Calculated properties

Experimentally, CaSi2B2O8 (Pnma) has a volume of 10.46 Å³/atom (diffraction). With BLYP, we obtain for danburite (CaSi2B2O8) a V/N of 11.1 Å3/atom.

As measured, ScCl3 (R-3) has a volume of 26.11 Å³/atom (293 K, diffraction). With hybrid DFT (HSE06), we obtain for scandium trichloride in R-3 a V/N of 30.5 Å3/atom.

Measurements on Sr2CuO2Cl2 (I4/mmm) find a volume of 17.63 Å³/atom (diffraction). Calculations on SCOC in I4/mmm with PBE0 yield a V/N of 17.9 Å3/atom.

Experimentally, MnS (F-43m) has an ordered moment of 5 μB (β, zinc blende, for Mn). With rVV10, we obtain for beta-MnS in F-43m a m_spin(Mn) of 3.76 Bohr magnetons.

With r2SCAN+rVV10, corrected for spin-orbit coupling, we obtain for half-Heusler TiPtSn a ΔE_f of -0.93 eV/atom.

When Fe3Ga (Pm-3m) is measured, the volume is 12.67 Å³/atom (diffraction). With hybrid DFT (HSE06), we obtain for D03 Fe3Ga a V/N of 12.9 Å3/atom.

Calculations on GdPd in Cmcm with DFT (LDA) (remark: in its own antiferromagnetic order) yield a net magnetization of 0.00 μ_B/atom.

Calculations on spinel manganous ferrite in Fd-3m with DFT (PBE) yield a C33 of 197 GPa, a C44 of 65.7 GPa and a C66 of 65.7 GPa.

In experiments on GaN (P63mc), the bulk modulus is 204 GPa (300 K). With SCAN, we obtain for gallium mononitride an incompressibility of 203 GPa.

Calculations on rutile chromium(IV) oxide with HSE06+D3 yield a calculated bandgap of 0.00 eV.

Experimentally, SrF2 (Fm-3m) has a highest zone-centre phonon of 383 cm⁻¹ (fluorite, 300 K). With BEEF-vdW, we obtain for cubic SrF2 in Fm-3m (remark: without LO-TO splitting) a top zone-centre optical mode of 266 cm^-1.

Measurements on Be2B (Fm-3m) find a shear modulus of 130 GPa (ceramic, contains BeO and BeB2 impurities, some porosity). With revPBE+D3, we obtain for antifluorite Be2B in Fm-3m a shear modulus (isotropic average) of 123 GPa, an effective isotropic Young modulus Y of 295 GPa, an aggregate Poisson's ratio of 0.195, a C11 of 286 GPa, a C12 of 98.4 GPa and a C13 of 98.4 GPa.

Experimentally, Tb (P63/mmc) has an ordered moment of 9.5 μB (hcp, for Tb, neutron diffraction). Calculations on hexagonal close-packed elemental terbium with BLYP (remark: 4f moments left out) yield a m_spin(Tb) of 0.00 Bohr magnetons.

Experimentally, Na2ZnGe2S6 (Cc) has a band gap of 3.25 eV. With HSE06 with spin-orbit coupling, we obtain for Na2ZnGe2S6 in Cc (on the r2SCAN structure) a calculated smallest direct band-gap energy E_g,dir of 3.49 eV.

With hybrid DFT (HSE06), we obtain for BaEu2ZnO5 in Pnma (remark: of the electrons alone, at long wavelengths) an optical refractive index of 2.05 and an optical birefringence of 0.0278.

With r2SCAN with independent particles and HSE06's gap, we obtain for Ba5Nb4O15 in P-3m1 (structure relaxed at the r²SCAN level) an electronic dielectric constant of 4.54.

With DFT (r2SCAN), we obtain for β-tripotassium hexafluoroaluminate in I4/m a calculated smallest direct band-gap energy E_g,dir of 7.58 eV.

With PBE0, we obtain for α-potassium lutetium double tungstate (remark: without LO-TO splitting) a top zone-centre optical mode of 968 cm^-1.

Experiment gives HgCl (I4/mmm) a highest zone-centre phonon of 279 cm⁻¹ (Raman and infrared spectroscopy). Calculations on HgCl in I4/mmm with RPBE (remark: it relaxed far from the starting structure; without LO-TO splitting) yield a top zone-centre optical mode of 296 cm^-1.

Calculations on Ni2HfGa in Fm-3m with DFT (PBEsol) yield a net magnetization of 0.00 μ_B/atom.

As measured, BaMn2Sb2 (I4/mmm) has a band gap of 0.41 eV (tetragonal ThCr2Si2-type, four-probe electrical resistivity). With PBE0, we obtain for BaMn2Sb2 in I4/mmm a calculated smallest direct band-gap energy E_g,dir of 1.74 eV.

In the lab, Tm (P63/mmc) shows a longitudinal speed of sound of 3.009 km/s (293 K), a transverse speed of sound of 1.77 km/s and a Debye temperature of 200 K (low-temperature limit). With optB88-vdW, we obtain for hexagonal close-packed thulium a longitudinal wave velocity v_l of 3.07 km/s, a transverse speed of sound of 1.81 km/s and a T_D of 193 K.

In experiments on LaP (Fm-3m), the volume is 27.18 Å³/atom (diffraction). With optB86b-vdW, we obtain for NaCl-type lanthanum monophosphide a V/N of 27.2 Å3/atom.

In experiments on Dy2S3 (Pnma), a = 10.624, b = 3.866, c = 10.444 Å (X-ray diffraction, on the paper's own axes). Calculations on α-dysprosium sesquisulfide with rev-vdW-DF2 yield a lattice constant a of 7.248 angstrom, a unit cell dimension b of 3.864 angstrom and a cell parameter along the c axis of 15.088 angstrom.

Experiment gives KCoF3 (Pm-3m) a highest zone-centre phonon of 423 cm⁻¹ (at room temperature, by infrared reflectivity, on a single crystal). With PBE+D3, we obtain for perovskite potassium trifluorocobaltate(II) in Pm-3m (remark: without LO-TO splitting) a top zone-centre optical mode of 402 cm^-1.

In the lab, EuSe (Fm-3m) shows a C44 of 22.8 GPa (cubic, 77 K). With BEEF-vdW, we obtain for rock-salt europium monoselenide in Fm-3m a C33 of 98.2 GPa, a C44 of 21.7 GPa and a C66 of 21.7 GPa.

Experiment gives Y5Pb3 (P63/mcm) a formation enthalpy of -535.2 kJ/mol, or -0.6934 eV/atom (direct isoperibol calorimetry). Calculations on Y5Pb3 in P63/mcm with PBE+D3 yield a ΔE_f of -0.63 eV/atom.

Experimentally, CeO2 (Fm-3m) has a static permittivity of 26 (cubic). With B3LYP, we obtain for cubic ceric oxide an ε(0) of 29.0.

As measured, WC (P-6m2) has a formation enthalpy of -41 kJ/mol (simple hexagonal metal sublattice, 298 K). Calculations on hexagonal tungsten monocarbide with PBE0 yield a ΔE_f of -0.18 eV/atom.

Calculations on PbAlO(BO3) in Pnma with rVV10 yield a shear modulus (isotropic average) of 48.6 GPa, an effective isotropic Young modulus Y of 123 GPa, an aggregate Poisson's ratio of 0.263, a C11 of 90.0 GPa, a C12 of 36.4 GPa and a C13 of 89.0 GPa.

Experimentally, TlAgTe2 (I-4m2) has a formation enthalpy of -62.1 kJ/mol, or -0.1609 eV/atom (298 K, EMF). With r2SCAN+rVV10, corrected for spin-orbit coupling, we obtain for TlAgTe2 in I-4m2 a ΔE_f of -0.01 eV/atom.

Calculations on α-MnMoO4 in C2/m with vdW-DF3-opt2 (remark: in its own antiferromagnetic order) yield a net magnetization of 0.00 μ_B/atom.